rock-salt KCl by PBE0@PBE => computed band gap 7.37 eV [expt.: band gap = 8.7 eV (single crystal, direct)]
SnGeSSe in P21/m, #11 by rev-vdW-DF2 => mean spacing of the layers 11.31 Å
AgCuSn in I4/mmm, #139 by DFT-PBE => density of states within about 0.2 eV of the Fermi level 0.318 states/eV per atom
W4S5Se3 in P3m1, #156, W-site vanadium (site 4 of 4), on 1 of 12 sublattice sites by PBE+D3(BJ) => lattice constant a 3.200 Å, lattice constant c 24.58 Å, mean distance from the doped site to its 6 nearest neighbours 2.415 Å, change in volume per atom -0.562 %
Na5ClBr4(100) surface in I4/mmm, #139, film thickness 8.4 Å by DFT-PBE => surface energy 0.25 J/m2
MoW3Ge4Si4 in I4mm, #107, In_Si center (next to 5 Ge, 1 Mo and 4 W), with 5% indium by DFT-PBEsol => lattice constant a 4.611 Å, lattice constant c 16.09 Å, mean distance from the doped site to its 10 nearest neighbours 2.741 Å, change in volume per atom 1.005 %
Mg2SSe in C2/m, #12, V_Se (q = 0) center, biaxially strained by -2.4% in the (11-20) plane ({110} in cubic notation), cell of 72 atoms, elemental reference states by DFT (r2SCAN) (remark: doubtful: it includes the strain energy of another functional's geometry) => formation energy 4.10 eV
LiTi2O4 in I41/amd, #141, Ag_Li center, on 1 of 4 sublattice sites by DFT-PBE => lattice constant a 6.042 Å, lattice constant c 8.566 Å, mean distance from the doped site to its 4 nearest neighbours 2.172 Å, change in volume per atom 3.686 %
VCrAs2(010) surface in Pmc21, #26, film thickness 12.3 Å by DFT (r2SCAN) => surface energy 2.22 J/m2
TiHfCN in R3m, #160, V_N (q = 0) center, 28-atom cell, chemical potentials of the pure elements by DFT-PBEsol => formation energy 3.01 eV
diamond-cubic Ge in Fd-3m, (001) surface, 8.5 Å film, hydrogen-capped by optB88-vdW (remark: doubtful: it includes the strain energy of another functional's geometry) => surface energy relative to the bulk and H2 molecules 0.592 J/m²
Hg3ZnSe2S2 in Pm by PET-MAD-S 1.6 (machine-learned potential) => bulk modulus 53 GPa
Ge4Si3C in P3m1 by DFT-PBE => formation energy 0.34 eV/atom
TaAl(11-20) surface in P-6m2, #187, film thickness 5.9 Å by PET-OMat-S (machine-learned potential) => surface energy 1.88 J/m2
MgCd2ZnS4 in P3m1, #156, V_S (q = 0) center (next to 1 Mg and 3 Zn), 32-atom cell, chemical potentials of the pure elements by DFT-PBE (remark: doubtful: it includes the strain energy of another functional's geometry) => formation energy 3.97 eV
Sc2GaAlO6 in R3 by PBE+rVV10L => computed widest gap near the Fermi level 4.440 eV, computed gap between filled and empty levels 4.440 eV
CdSiAs2(11-20) surface in R3m, #160, film thickness 8.2 Å by PBE+D3(BJ) => electron affinity 4.39 eV [expt.: CdSiAs2 (chalcopyrite, I-42d): electron affinity = 3.85 eV]
Nb2S3Se in P3m1, #156, V_S (q = 0) center (site 4 of 6), 36-atom cell, chemical potentials of the pure elements by DFT-PBE (remark: doubtful: it includes the strain energy of another functional's geometry) => formation energy 2.09 eV
CuCrS2 in R3m, #160 by DFT (LDA) => largest spin moment on one atom 2.803 μB [expt.: ordered moment = 2.37 μB (for Cr, by neutron diffraction)]
Hf3ZrSe2S2Te4 in Cm by rSCAN (remark: doubtful: it includes the strain energy of another functional's geometry) => formation energy -1.31 eV/atom
diamond cubic Si in Fd-3m, #227 by RPBE => volume 20.9 Å³/atom [expt.: volume = 20.02 Å³/atom (298 K, diffraction)]
KNaSe(110) surface in F-43m, #216, film thickness 12.9 Å by PBE+D3(BJ) => ionization potential 3.62 eV
Zn3CdS3Se in Amm2, #38 by Stillinger-Weber (force field) => transverse speed of sound in a polycrystal 2.813 km/s, elastic Debye temperature 335.0 K
TaW in Cmmm, #65, Mo_W center, with 25% molybdenum by AM05+SOC => density of states within about 0.4 eV of the Fermi level 0.708 states/eV per atom
KNdTe2 in R-3m by DFT-PBEsol => lattice constant a 4.545 Å, lattice constant c 24.25 Å, density 5.035 g/cm³, mean distance to the nearest neighbour 3.230 Å, shortest distance between two atoms 3.141 Å [expt.: a = 4.578 Å (single crystal, single-crystal X-ray diffraction)]
α-PbO2-type GeO2 in Pbcn, (100) surface, 6.5 Å film by DFT-PBEsol => electron affinity 6.48 eV
LaBN2 in P-1, #2 by HSE06@PBE => computed widest gap near the Fermi level 3.455 eV, computed gap between filled and empty levels 3.455 eV
B4 MgO(10-10) surface, film thickness 11.4 Å by DFT-PBEsol => surface energy 1.38 J/m2 [expt.: MgO (phase not stated): surface energy = 1.2 J/m² (single crystal, effective cleavage initiation energy, approximate mean, precracked and tested at 77 K, double-cantilever beam cleavage)]
NbN, (10-10) film, about 10 Å thick, with In for the outermost Nb by DFT-PBEsol => density of states within about 0.2 eV of the Fermi level 0.328 states/eV per atom
Fe3Co2Ni in P-3m1, #164 by DFT-PBE => elastic constant C13 103.3 GPa, elastic constant C33 333.2 GPa, elastic constant C44 42.71 GPa, largest spin moment on one atom 2.798 μB, Poisson's ratio (Hill average) 0.403, longitudinal speed of sound in a polycrystal 5.332 km/s
In2SeS in P3m1, #156, 2D slab, number of layers: 4 by HSE06@PBE => computed band gap 1.42 eV
Ge2SiC(11-20) surface in R3m, #160, film thickness 8.8 Å by DFT (LDA) => mean distance to the nearest neighbour 2.063 Å, distance between the film's outermost nuclei 8.311 Å, shortest distance between two atoms 1.898 Å